First-principles data

Crystal & Space group & System & Method & Remark & Result & expt. \\
\hline
YCuP2 & I-4m2 & - & SevenNet-0 (machine-learned potential) & - & Voigt–Reuss–Hill shear modulus 41.91 GPa; E$_{VRH}$ 110.5 GPa; C11 171.2 GPa; C12 72.77 GPa; C13 69.77 GPa; C33 150.1 GPa & - \\
orthorhombic Mn$_3$FeRu$_2$Ni$_3$Ga$_3$ & Imm2 & - & r²SCAN & - & net magnetization 1.0 μB per atom & - \\
tetragonal NaMg$_2$AlS$_4$ & I-42m & biaxial ε$_∥$ = +2.4%, (100) plane & r²SCAN & - & static dielectric constant ε$_0$ 6 & - \\
trigonal Al$_3$NP$_2$ & P3m1 & biaxial ε$_∥$ = -2%, (0001) plane & r²SCAN & - & E$_{strained}$ − E$_{unstrained}$ 9.765 meV atom⁻¹; average in-plane stress (tensile positive) -4.696 GPa & - \\
tetragonal Mg$_2$KInS$_4$ & I-42m & - & PBEsol & - & average volume per atom 25 Å^3/atom & - \\
tetragonal Ca$_2$CdZn$_2$Te$_5$ & I-4m2 & - & r2SCAN+D4 & - & average volume per atom 35 Å^3/atom & - \\
trigonal CaScCu$_2$Pb$_2$ & P-3m1 & biaxial ε$_∥$ = +1%, (0001) plane & r²SCAN & - & lowest optical phonon frequency at Γ (imaginary shown as negative) 57.92 cm-1 & - \\
orthorhombic Sr$_2$PtAu & Amm2 & - & PBEsol & - & E$_f$ -0.7 eV/atom & - \\
Ca2ScS3 & P-3m1 & on the lattice of Ca2YS3 & PBEsol & - & density of states within about 0.2 eV of the Fermi energy 0.316 states/eV per atom & - \\
orthorhombic Ag$_2$HgSnS$_2$Se$_2$ & Fmm2 & biaxial ε$_∥$ = +2.4%, (001) plane & HSE06 & - & calculated smallest direct gap 0.613 eV; E$_{strained}$ − E$_{unstrained}$ 4.363 meV atom⁻¹; average in-plane stress (tensile positive) 1.098 GPa & - \\
cubic PtAg$_3$ & Pm-3m & - & SCAN & doubtful & density of states within about 0.2 eV of the Fermi energy 0.264 states/eV per atom & - \\
orthorhombic TaWCN & Pmm2 & - & r2SCAN-L & - & E$_f$ -0.7 eV/atom & - \\
GaBiCl6 & P312 & - & r2SCAN+D3(BJ) & without LO-TO splitting & maximum zone-center phonon frequency (no LO-TO splitting) 276 cm-1 & - \\
Ba2TlTaO6 & Fm-3m & +0.8% uniaxial strain along [001] & PBEsol & - & average volume per atom 15 Å^3/atom & - \\
hexagonal diamond Si & P63/mmc & -1% uniaxial strain along [0001] & GFN1-xTB (tight binding) & - & average volume per atom 22 Å^3/atom & unstrained Si (Fd-3m): volume 20.02 Å³/atom (298 K, diffraction) \\
tetragonal CdZnPb$_2$Bi$_4$ & I-4 & - & HSE06 & - & E$_f$ 0.1 eV/atom & - \\
Ta3Mo5 & Cmmm & - & GAM & - & E$_f$ -0.2 eV/atom & - \\
orthorhombic CoTeI & Pmmn & +1.6% axial strain in the [100] direction & r2SCAN+rVV10 & - & cell parameter a 3.832 Å; unit-cell parameter b 5.044 Å; unit-cell edge length c 8.202 Å; ρ 6.567 g/cc; average nearest-neighbour interatomic distance 2.562 Å; shortest I–neighbor distance in the first coordination shell 2.602 Å & - \\
rhombohedral In$_3$Ga$_2$N$_4$As & R3m & +2.25% axial strain in the [0001] direction & HSE06 & - & density of states within about 0.2 eV of the Fermi energy 0.051 states/eV per atom; E$_{strained}$ − E$_{unstrained}$ 4.864 meV atom⁻¹; σ (uniaxial, tension positive) 4.564 GPa & - \\
tetragonal CaCdBi & I4/mmm & - & r²SCAN & - & average volume per atom 28 Å^3/atom & - \\
orthorhombic Na$_2$CuBi & Cmcm & - & PBEsol & - & ρ 5.267 g/cc; average nearest-neighbour interatomic distance 2.888 Å; cell parameter a 9.455 Å; unit-cell parameter b 7.682 Å; unit-cell edge length c 5.530 Å; ⟨d$_{NN}$⟩ (Cu site, 4-fold coordination) 2.672 Å & - \\
Sc3SiTeSe & Imm2 & - & WC & doubtful: it includes the strain energy of another functional's geometry & energy relative to the composition-weighted average of Sc$_3$SiSe$_2$ and Sc$_3$SiTe$_2$ in their Immm forms 21.14 meV atom⁻¹ & - \\
cubic Sr$_2$LuBiO$_6$ & Fm-3m & - & SevenNet-l3i5+D3(BJ) (machine-learned potential) & - & E$_f$ -2.5 eV/atom & - \\
rhombohedral Ca$_2$Ga$_4$SO$_7$ & R3m & - & PBEsol & - & E$_f$ -2.0 eV/atom & - \\
tetragonal VSb$_2$ & I4/mcm & -3% biaxial strain in (110), no Poisson relaxation & HSE06 & - & calculated bandgap energy 0.0 eV & - \\
LaAu5 & P6/mmm & - & PET-OMat-S (machine-learned potential) & - & Voigt–Reuss–Hill shear modulus 20.23 GPa; E$_{VRH}$ 57.05 GPa; C11 144.6 GPa; C12 95.97 GPa; C13 80.70 GPa; C33 145.8 GPa & - \\
tetragonal Zn$_5$S$_2$SeTe$_2$ & I-4m2 & - & PET-OMat-S+D3(BJ) (machine-learned potential) & - & E$_f$ -0.6 eV/atom & - \\
Li6YLuAs4 & C2/m & - & Hartree-Fock & - & bulk modulus 55 GPa & - \\
monoclinic YLu$_3$Co$_4$ & Cm & - & MS-B86bl & doubtful: it includes the strain energy of another functional's geometry & E$_f$ -0.1 eV/atom & - \\
TiZn3 & P63/mmc & - & r²SCAN & - & intrinsic resistivity at 300 K 29 μΩ-cm & - \\
monoclinic BiGaO$_3$ & Cm & at 3 GPa & HISS & - & calculated smallest direct gap 4.541 eV & - \\
rhombohedral CaZrP$_2$ & R-3m & - & PBEsol & - & ρ 3.916 g/cc; average nearest-neighbour interatomic distance 2.694 Å; cell parameter a 3.802 Å; unit-cell edge length c 19.64 Å; ⟨d$_{NN}$⟩ (Ca site, 6-fold coordination) 2.835 Å & - \\